Simulation summary

Task: estimate the PBEsol result for InAlPAs in No. 25 (-3% equibiaxial strain in (001)).
Answer: d_max from P to its first coordination shell 2.523 Å and relative change in the (001) interplanar spacing 3.164 %

Q: What does PBEsol give for ZrTaC2 in No. 166?
A: The average volume per atom is 11.7 A^3/atom.

Q: What does PBE give for CrMnSe2 in Imm2?
A: The average volume per atom is 18.8 A^3/atom.

Q: What does r2SCAN give for HfTi3O8 in No. 71 (+2.4% equibiaxial strain in (001)) (remark: doubtful)?
A: The E_strained − E_unstrained is 22.86 meV/atom.

Q: What does PBE give for rock-salt VC in Fm-3m?
A: The average volume per atom is 9.0 A^3/atom.
Measurements on VC (Fm-3m) find a volume of 9.14 Å³/atom (diffraction).

Q: What does r2SCAN give for carbon dioxide in No. 180?
A: The structural energy difference relative to the P6422 form is 0.00 meV/atom.

Task: estimate the PET-OMat-S (machine-learned potential) result for NaZnO4 in No. 10 (ε_[010] = -0.75%, uniaxial).
Answer: average volume per atom 11.3 A^3/atom

Q: What does PBEsol give for Cs2InCuO2 in C2/m?
A: The lowest optical phonon frequency at Γ (imaginary shown as negative) is -124.0 cm^-1.

Task: estimate the MACE-MPA-0 (machine-learned potential) result for Hf2Ag in No. 139 (P = 6 GPa).
Answer: lowest optical phonon frequency at Γ (imaginary shown as negative) 118.9 cm^-1

Task: estimate the PBE result for Nb2AsP in No. 44 (ε_[001] = +1%, uniaxial).
Answer: a 3.393 Å, unit-cell parameter b 10.24 Å, c 11.71 Å, calculated density 7.145 g/cm³, mean nearest-neighbour distance 2.577 Å and shortest As nearest-neighbour distance 2.580 Å

Task: estimate the PBE result for a two-dimensional (2D) nanosheet of chromium diselenide.
Answer: density of states within about 0.2 eV of the Fermi energy 0.782 states/eV per atom, spin polarization ratio near the Fermi energy 85.22 %, mean in-plane stiffness (2D Young's modulus) 49.88 N/m and maximum site-projected spin moment 2.350 Bohr magnetons

Task: estimate the LDA result for a two-dimensional (2D) nanosheet of BiSbS3 (biaxial in-plane strain ε = -0.8%) (remark: doubtful).
Answer: ionization energy 6.20 eV

Task: estimate the PBEsol result for CdZn5Se3Te3 in P3m1 (remark: without LO-TO splitting).
Answer: highest optical phonon frequency at Γ 229 cm^-1

Q: What does PBEsol give for GaAlN2 in No. 33?
A: The structural energy difference relative to the P2/m form is -294.5 meV/atom.

Q: What does BLYP+D3 give for NaMg4LaP4 in P2/m?
A: The ΔHf is -1.13 eV/atom.

Q: What does PBE give for nickeline (nickel arsenide) (initial structure: P63/mmc) (remark: doubtful)?
A: The ⟨vF⟩ is 5.320 10⁵ m/s.

Q: What does BLYP give for Mg14AlSb in No. 187 (-3.6% equibiaxial strain in (10-10)) (remark: doubtful)?
A: The E_strained − E_unstrained is 11.99 meV/atom.

Task: estimate the PET-MAD-S 1.6 (machine-learned potential) result for GeSi3 in Pmc21 (+6.75% shear strain between [001] and [100]).
Answer: E_strained − E_unstrained 12.78 meV/atom and τ_shear 3.040 GPa

Task: estimate the RPBE result for low quartz (silica) (remark: doubtful: it includes the strain energy of another functional's geometry).
Answer: energy difference ΔE relative to the anatase polymorph -302.1 meV/atom

Task: estimate the LDA result for Hf2Ti3N5 in No. 12 (+2% equibiaxial strain in (001)) (remark: doubtful: the average over energy may be far from the value at the Fermi level itself, and can even change the other way).
Answer: density of states within about 0.2 eV of the Fermi energy 0.416 states/eV per atom

Task: estimate the LDA result for ScBSb2 in No. 51.
Answer: lowest optical phonon frequency at Γ (imaginary shown as negative) -155.6 cm^-1

Q: What does HSE06 give for Ga6AlP2As5 in No. 160?
A: The calculated min. direct gap is 1.707 eV.

Q: What does r2SCAN give for CaFe2B2O7 in No. 167?
A: The net magnetic moment μ is 0.00 μ_B/atom.

Task: estimate the LDA result for MgAl2CGe in No. 156 (ε_[0001] = +2.4%, uniaxial).
Answer: average volume per atom 15.2 A^3/atom